DFT results

Calculations on As2 Ba2 Ca2 O1 (space group I4/mmm) with MACE-MPA-0 (machine-learned potential) yield a B_0 of 39 GPa.

With DFT (LDA), we obtain for Au1 Co1 P1 (space group P4/nmm) a ΔH_f of -0.23 eV atom⁻¹.

With DFT-HSE06, we obtain for L12 Fe₃Pt (space group Pm3̄m) ((110)-plane biaxial strain: -1.2%) (remark: without LO-TO splitting) an ω_max(Γ) of 270 cm⁻¹.

Calculations on Au1 Mg5 (space group P4/mmm) with DFT-HSE06 yield a DOS near E_F (about ±0.2 eV) of 0.353 states/eV per atom.

Measurements on BN (P63/mmc) find a volume of 9.04 Å³/atom (diffraction). Calculations on h-BN with DFT (LDA) yield a V/N of 8.7 Å3/atom.

With DFT-r2SCAN, we obtain for MgCu2VTe4 (space group I-42m) (on the lattice of MgCu2SnTe4) a lowest optical phonon frequency at Γ (imaginary shown as negative) of 58.29 cm⁻¹.

With HISS+SOC, we obtain for W2Nb (space group Cmcm) (-1.2% biaxial strain in the (100) plane) a calculated bandgap of 0.00 eV.

With DFT-PBEsol, we obtain for Hg1 S3 Se3 Zn5 (space group P3m1) a ΔH_f of -0.63 eV atom⁻¹.